Crystal & Symmetry & experiment & Functional & Bulk modulus K [GPa] \\
\hline
tetragonal lanthanum nickel arsenide LaNi$_2$As$_2$ & I4/mmm & - & r2SCAN & 93 \\
Mg2FeH6 & Fm-3m & bulk modulus = 75.4 GPa (powder, high-pressure synchrotron X-ray diffraction) & r2SCAN & 85 \\
orthorhombic calcium titanium oxide CaTi$_2$O$_5$ & Cmcm & - & r2SCAN & 167 \\
Li2MnF6 & R3 & - & r²SCAN+U & 42 \\
cubic lithium bismuth selenide LiBiSe$_2$ & Fd$\bar{3}$m & - & r2SCAN & 40 \\
cubic MgZr$_3$CN$_3$ & Pm$\bar{3}$m & - & r2SCAN & 235 \\
ZnMn3Al8O16 & P-4m2 & - & r²SCAN+U & 203 \\
rhombohedral strontium nickel germanide SrNi$_2$Ge & R$\bar{3}$m & - & r2SCAN & 81 \\
orthorhombic Ba$_9$Cd$_4$Sb$_8$Te & Pbam & - & r²SCAN+rVV10 & 33 \\
orthorhombic cobalt sulfarsenide & Pmn2$_1$ & - & r²SCAN+rVV10 & 147 \\
monoclinic titanium vanadium nitride Ti$_3$VN$_3$ & Cm & - & PBEsol & 238 \\
tetragonal ordered Mg$_{0.5}$Cd$_{2.5}$As$_2$ & I4$_1$/a & - & r²SCAN+rVV10 & 55 \\
MgBe4TeSe4 & I-4 & - & r²SCAN+rVV10 & 70 \\
cubic thallium magnesium telluride Tl$_2$Mg$_8$Te$_9$ & Pm$\bar{3}$m & - & r²SCAN+rVV10 & 19 \\
pyrite-type nickel disulfide & - & bulk modulus = 109 GPa (vaesite, linear P-V fit to 4 GPa, static compression) & r2SCAN & 94 \\
tetragonal SrPb$_2$Zn$_3$W$_2$O$_{12}$ & I4$_1$/acd & - & r²SCAN+U & 124 \\
cubic calcium neodymium oxide Ca$_3$NdO$_4$ & Pm$\bar{3}$m & - & r2SCAN & 126 \\
cubic potassium tin antimonide K$_8$SnSb$_4$ & Fd$\bar{3}$m & - & r2SCAN & 14 \\
ilmenite-type ZnMnO$_3$ & - & - & r²SCAN+U & 192 \\
monoclinic BaCaSiO$_3$(CN$_2$) & Cc & - & r2SCAN & 57 \\
tetragonal lithium copper mercury germanide Li$_4$CuHgGe$_2$ & P$\bar{4}$m2 & - & r²SCAN+rVV10 & 61 \\
MgPtBe4 & F-43m & - & r2SCAN & 148 \\
tetragonal ordered GaSb$_{0.5}$P$_{0.5}$ & I$\bar{4}$2d & - & r²SCAN+rVV10 & 71 \\
cubic silver gallium tungsten oxide Ag$_3$Ga$_3$W$_2$O$_{12}$ & Ia$\bar{3}$d & - & r²SCAN+U & 119 \\